Simulation summary

## Ga2NP in P3m1, under biaxial strain of -3% in the (0001) plane
GGA-PBEsol results
average volume per atom: 14.8 Å³/atom

## CuCoF5 in Pnma
r²SCAN results
magnetic moment: 0.00 μB/atom

## ScGaAl2N4 in Pm, -1.6% biaxial strain in the (001) plane
GGA-PBE results
remark: without LO-TO splitting
maximum zone-center phonon frequency (no LO-TO splitting): 717 cm-1

## K2TaSbO6 in Fm-3m
GGA-PBE results
ΔE_f: -2.02 eV per atom

## K2PbCuCl6 in Fm-3m
GGA-PBEsol results
average volume per atom: 26.8 Å³/atom

## Fe3Si in Fm-3m
r²SCAN results
density of electronic states g(E) within roughly 0.2 eV on either side of the Fermi level: 0.725 states/eV per atom
⟨v_F⟩: 4.078 10⁵ m/s
near-E_F spin polarization: -43.81 %
largest local spin magnetic moment μ_spin: 2.647 Bohr magnetons
experiment: ordered moment 2.3 μB (DO3, for Fe, B site, neutron diffraction)

## Hg2Cd in I4/mmm
GGA-PBEsol results
remark: doubtful
unit cell dimension c: 8.719 Å
mean distance to the closest neighbouring atom: 2.906 Å
experiment: a = 3.965, c = 8.607 Å (C11b)

## CoNi3Si8 in Cmmm
SCAN results
remark: doubtful: it includes the strain energy of another functional's geometry
ΔE_f: -0.39 eV per atom

## Ga5P3As2 in R3m
HSEsol results
theoretical bandgap energy: 1.66 eV
experiment: GaAs0.4P0.6 (alloy, F-43m): band gap 2.1 eV (300 K)

## LaYAl2O6 in I-42m, under biaxial strain of +0.8% in the (001) plane
GGA-PBEsol results
strain perpendicular to the (001) plane: -0.565 %

## fcc Co
DFT-LDA results
magnetic moment: 1.51 μB/atom
experiment: saturation moment per atom 1.7 μB (fcc, bulk phase value)

## CSiO4 in F-43m
r²SCAN results
m_e*: 0.66 m0